DFT results

Formula & Space group & Case & experiment & Method & Remark & Result \\
\hline
CsSnSb & P63mc & temperature: 600, bands: hse06, carriers: electrons, doping: 19 & - & r2SCAN's bands fitted to HSE06's (with spin-orbit coupling) & - & band gap of the bands used, in HSE06 with spin-orbit coupling 0.47 eV \\
Nb$_{3}$TeI$_{7}$ & No. 186 & - & - & HSE & - & calculated band gap 1.2 eV \\
Sc$_{3}$FeCo$_{8}$Al$_{4}$ & No. 139 & - & - & GGA-PBEsol & - & largest atomic moment 2.63 μB; magnetisation 0.29 T; size of the spin polarisation at Fermi level 96 %; lead of parallel spins over the best other order 59 meV per magnetic atom \\
NdAlO3 & R-3c & - & - & r2SCAN+rVV10 & 4f moments left out & net moment 0.0 μB/atom \\
SrAg2Si2 & I4/mmm & - & - & r²SCAN & - & bulk modulus 78 GPa \\
Pb$_{2}$Se$_{5}$ & No. 5 & carriers: electrons, level: amset-hse06, length: 12, thickness: 3, oxide: 0.7, gates: 2, supply: 0.6, off: -8, permittivity: 27 & - & HSE & - & mobility of electrons along the channel 151 cm²/(V s); rate at which polar phonons scatter the channel's electrons 79.7 per ps \\
Al4W3Re2O21 & Pc & (010) surface & - & r²SCAN & perhaps lowered by a distortion & surface energy 1.0 J/m2 \\
Au$_{3}$Si$_{4}$P$_{4}$H & No. 160 & - & - & r²SCAN & - & energy of formation -0.2 eV/atom \\
Cs$_{3}$SrSiSe$_{2}$S$_{2}$I & No. 14 & - & - & r²SCAN & - & calculated band gap 3.4 eV \\
K$_{12}$WO$_{6}$ & No. 229 & - & - & r²SCAN & - & density 1.49 g/cm³; energy above competing phases 64 meV/atom; cohesive energy 3.09 eV/atom; states at Fermi level 0.20 per eV per atom \\
Sc$_{2}$Si$_{4}$O$_{11}$ & No. 14 & - & - & r²SCAN & - & calculated least direct gap 5.55 eV \\
Cd$_{3}$O$_{2}$S & No. 9 & - & - & r²SCAN & - & lattice thermal conductivity in its best direction at 300 K by the Boltzmann equation in r2SCAN 4.04 W/(m K); share of the lattice thermal conductivity in r2SCAN at 300 K that is left in grains of 50 nm 60 % \\
SrMg$_{2}$Mo$_{3}$O$_{12}$ & No. 167 & - & - & r²SCAN & - & energy of formation -2.6 eV/atom \\
epsilon-Ag$_{3}$Sn (001) surface & - & - & - & r²SCAN & - & surface energy 0.7 J/m2 \\
CuAg$_{2}$In$_{7}$ & No. 139 & no spin & - & r²SCAN & - & energy of formation 0.0 eV/atom \\
MoO$_{3}$ & No. 146 & - & MoO3 (orthorhombic, Pnma): formation enthalpy -745 kJ/mol (298 K) & r2SCAN+rVV10 & - & energy of formation -2.0 eV/atom \\
SiPS & Pbam & temperature: 300 & - & Boltzmann equation in PET-MAD, on a structure that the potential relaxed and DFT didn't & - & share of the lattice thermal conductivity that is tunnelling between modes at 300 K by the Boltzmann equation in a learned potential 0.35 %; share of the heat-carrying phonons' scattering that is by four-phonon collisions at 300 K by the Boltzmann equation in a learned potential 10.0 %; free path beyond which half of the heat is carried at 300 K by the Boltzmann equation in a learned potential 63.4 nm; lattice thermal conductivity along a at 300 K by the Boltzmann equation in a learned potential 13.38 W/(m K); lattice thermal conductivity along b at 300 K by the Boltzmann equation in a learned potential 14.30 W/(m K); lattice thermal conductivity along c at 300 K by the Boltzmann equation in a learned potential 39.70 W/(m K) \\
Cs$_{2}$Al$_{2}$GeTeO$_{9}$ & No. 11 & - & - & HSE & - & electronic permittivity 2.87; lowest optical vibration at Γ 55 cm⁻¹; highest vibration at Γ, with the longitudinal shift 961 cm⁻¹ \\
SrO2 & C2/c & - & - & HSE & - & calculated least direct gap 5.50 eV \\
tetragonal zircon BiVO$_{4}$ (100) surface & - & - & - & r2SCAN+rVV10 & - & ionization energy 7.6 eV \\
Y2Mg2Ru & I4/mmm & - & - & r2SCAN+rVV10 & - & bulk modulus 56 GPa \\
Sc$_{2}$Rh$_{6}$B & No. 225 & - & - & r²SCAN & - & energy of formation -0.8 eV/atom \\
Cd$_{4}$ZnTe$_{5}$ & No. 160 & - & - & AMSET without the carriers' screening of phonons (r2SCAN's bands fitted to HSE06's, with spin-orbit coupling) & - & mobility with 10¹⁹ electrons per cm³ at 600 K by AMSET 144 cm²/(V s) \\
Cu$_{3}$Ti$_{2}$O$_{6}$ & No. 12 & - & - & r2SCAN+U & - & volume 13 Å³/atom \\
IrPTe & No. 61 & - & - & HSEsol & - & calculated band gap 1.6 eV \\
BaGeAs$_{8}$O$_{12}$F$_{6}$ & No. 10 & - & - & HSE & - & energy of formation -1.7 eV/atom \\
InGaSe$_{3}$ & No. 160 & - & - & r2SCAN+rVV10 & - & energy of formation -0.7 eV/atom \\
C40 NbSi$_{2}$ & No. 180 & - & volume 14.60 Å³/atom (diffraction) & r2SCAN, at 300 K with vibrations & - & volume at 300 K with vibrations by r2SCAN 14.69 Å³ per atom \\
Ca$_{3}$N$_{2}$ & No. 12 & - & Ca3N2 (α, anti-bixbyite, Ia-3): band gap 1.55 eV & HSE & - & calculated band gap 2.4 eV \\
MgZr$_{2}$Te$_{3}$ & No. 166 & - & - & r²SCAN & - & density 6.54 g/cm³; energy above competing phases 224 meV/atom; cohesive energy 4.14 eV/atom; states at Fermi level 0.13 per eV per atom \\
CuAlO$_{2}$ & No. 194 & - & CuAlO2 (delafossite, R-3m): thermal conductivity 3.5 W/(m K) (298 K, bulk material), thermal conductivity 3.5 W/(m K) (298 K) & r²SCAN & - & lattice thermal conductivity along a at 300 K by the Boltzmann equation in r2SCAN 53.18 W/(m K); lattice thermal conductivity along b at 300 K by the Boltzmann equation in r2SCAN 53.18 W/(m K); lattice thermal conductivity along c at 300 K by the Boltzmann equation in r2SCAN 86.12 W/(m K); free path beyond which half of the heat is carried at 300 K by the Boltzmann equation in r2SCAN 98.8 nm; mean lattice thermal conductivity with one isotope of each element at 300 K by the Boltzmann equation in r2SCAN 65.41 W/(m K); share of the heat-carrying phonons' scattering that is by four-phonon collisions at 300 K by the Boltzmann equation in r2SCAN 6.0 % \\
KGaAs$_{4}$ & No. 62 & - & - & r²SCAN & - & volume 26 Å³/atom \\